DFT results

hexagonal trilithium phosphide (#194), +2% (0001) biaxial strain, out-of-plane dimension fixed | PBEsol+D3 | E_strain: 4.433 meV/atom | average in-plane normal stress (+ tensile, − compressive): 2.430 GPa
AuCu3-type Pd3La | LDA | density of states within about 0.2 eV of the Fermi energy: 0.237 states/eV per atom | average Fermi velocity: 7.525 10⁵ m/s
PtIrW2 (#25) | PBEsol | electron-phonon resistivity at 300 K: 12.1 micro-ohm cm
K3AgBr4 (Pm-3m) | PBEsol | volume per atom: 31.3 Å3/atom
Al2AsSb (P-4m2), -1% biaxial strain in the (001) plane | PBEsol on HSE06 bands + spin-orbit coupling (remark: doubtful) | hole mobility at room temperature averaged over x, y and z: 655.6 cm2/V·s | in-plane averaged hole mobility μ_h (strained plane, T = 300 K): 756.9 cm2/V·s | mobility of holes along the normal to the strained plane at room temperature: 453.0 cm2/V·s
NbIr2Al (P4/mmm) | PBEsol | formation energy from the elements: -0.81 eV per atom
calcium subnitride (#166), biaxial ε_∥ = -0.75%, (0001) plane | PET-OMAD-S (machine-learned potential) (remark: without LO-TO splitting) | top zone-centre optical mode: 413 cm-1
antifluorite disodium selenide | LDA | calculated E_g^dir: 2.049 eV
zinc-blende GaAs (F-43m) | Tersoff (force field) | volume per atom: 22.6 Å3/atom; vs lab value: volume = 22.59 Å³/atom (diffraction)
ordered Hg0.5Zn0.5Te (#156) | PBEsol | isotropic shear modulus μ (Hill approximation): 17.20 GPa | Young's modulus (Voigt–Reuss–Hill average): 45.72 GPa | elastic tensor component C11: 66.67 GPa | elastic tensor component C12: 34.66 GPa | elastic tensor component C13: 28.37 GPa | elastic tensor component C33: 85.78 GPa
NiAs-type nickel monotelluride | MACE-MPA-0 (machine-learned potential) | isotropic shear modulus μ (Hill approximation): 35.33 GPa | Young's modulus (Voigt–Reuss–Hill average): 94.08 GPa | elastic tensor component C11: 145.7 GPa | elastic tensor component C12: 79.51 GPa | elastic tensor component C13: 62.78 GPa | elastic tensor component C33: 137.8 GPa
NaO3Br (#160) | r2SCAN | volume per atom: 15.7 Å3/atom; vs lab value: NaO3Br (P213): volume = 15.09 Å³/atom (diffraction)
RuPtAgGa (F-43m) | PBEsol | density of states within about 0.2 eV of the Fermi energy: 0.931 states/eV per atom | average Fermi velocity: 3.357 10⁵ m/s | isotropic shear modulus μ (Hill approximation): 47.25 GPa | Young's modulus (Voigt–Reuss–Hill average): 131.8 GPa | elastic tensor component C11: 238.1 GPa | elastic tensor component C12: 192.4 GPa
Zn2CdSSe2 (#119) | PET-OMat-S (machine-learned potential) (remark: without LO-TO splitting) | top zone-centre optical mode: 270 cm-1
Ag2CoTi (#99) | PET-OMat-S (machine-learned potential) | volume per atom: 15.8 Å3/atom
TiGe (#194) | LDA | formation energy from the elements: -0.17 eV per atom
Ta2HfC3 (#139) | PBE | density of states within about 0.2 eV of the Fermi energy: 0.285 states/eV per atom
AgNCO (R3m) | r2SCAN | hole effective mass m_h* harmonically averaged over directions: 1.236 mₑ
alpha′-Ag3In (Pm-3m), -1.5% biaxial strain in the (001) plane | MACE-MPA-0 (machine-learned potential) | lowest optical phonon frequency at Γ (imaginary shown as negative): 79.49 cm-1
InAl3P4 (P-4m2) | PET-OMAD-S (machine-learned potential) (remark: without LO-TO splitting) | top zone-centre optical mode: 448 cm-1
CuAu-type In0.5Ga0.5P | HSE06@PBE | calculated energy gap: 1.74 eV; vs lab value: In0.5Ga0.5P (phase not stated): band gap = 1.86 eV (lattice-matched to GaAs; varies with ordering)
rorisite (CaFCl) (P4/nmm), +1.5% biaxial strain in the (001) plane | PBEsol | a-axis length: 3.909 angstrom | c-axis lattice parameter: 6.628 angstrom | crystal density: 3.099 g/cc | mean nearest-neighbor separation: 2.550 angstrom | minimum distance from Ca to its nearest neighbors: 2.348 angstrom | maximum first-shell bond length around calcium: 2.348 angstrom; vs lab value: unstrained CaFCl (PbFCl type, P4/nmm): a = 3.9 Å
ordered Si0.5Sn0.5 (#156) | PBEsol | calculated E_g^dir: 0.446 eV
CdSnS2 (R3m), on the lattice of CdZnS2 | r2SCAN | calculated energy gap: 0.00 eV